First-principles data

With SevenNet-0 (machine-learned potential), we obtain for NbFe2B4 (Immm, No. 71) a lowest optical phonon at the zone centre (negative if imaginary) of 137.8 cm⁻¹. Calculations on ZnNbF6 (Fm-3m) with vdW-DF-C09 yield a formation energy of -2.92 eV/atom. With rigid-ion Morse (force field), we obtain for GeO2 (C2/m, No. 12) a volume of 24.0 Å³/atom. Measurements on GeO2 (P42/mnm) find a volume of 9.26 Å³/atom (diffraction). Calculations on MgTi2TaO6 (R3) (-0.8% biaxial strain in the (0001) plane) with DFT (r2SCAN) yield a strain normal to the (0001) plane of 0.935 %. Calculations on ZnHg3Te4 (P-43m) with hybrid DFT (HSE06) yield a volume of 33.6 Å³/atom. Calculations on Cu2TiSeTe2 (Cmc21) with DFT (r2SCAN) yield a longest distance from Te to its first shell of neighbours of 2.914 Å. With DFT (PBEsol), we obtain for MoCo2Cu (I4/mmm) (remark: without LO-TO splitting) a highest zone-center phonon of 249 cm-1. Calculations on WPt5 (P4/mmm, No. 123) with PET-OMat-S (machine-learned potential) yield a shear modulus (Hill average) of 80.27 GPa, a Young's modulus (Hill average) of 217.5 GPa, an elastic constant C11 of 398.5 GPa, an elastic constant C12 of 139.0 GPa, an elastic constant C13 of 208.7 GPa and an elastic constant C33 of 332.9 GPa.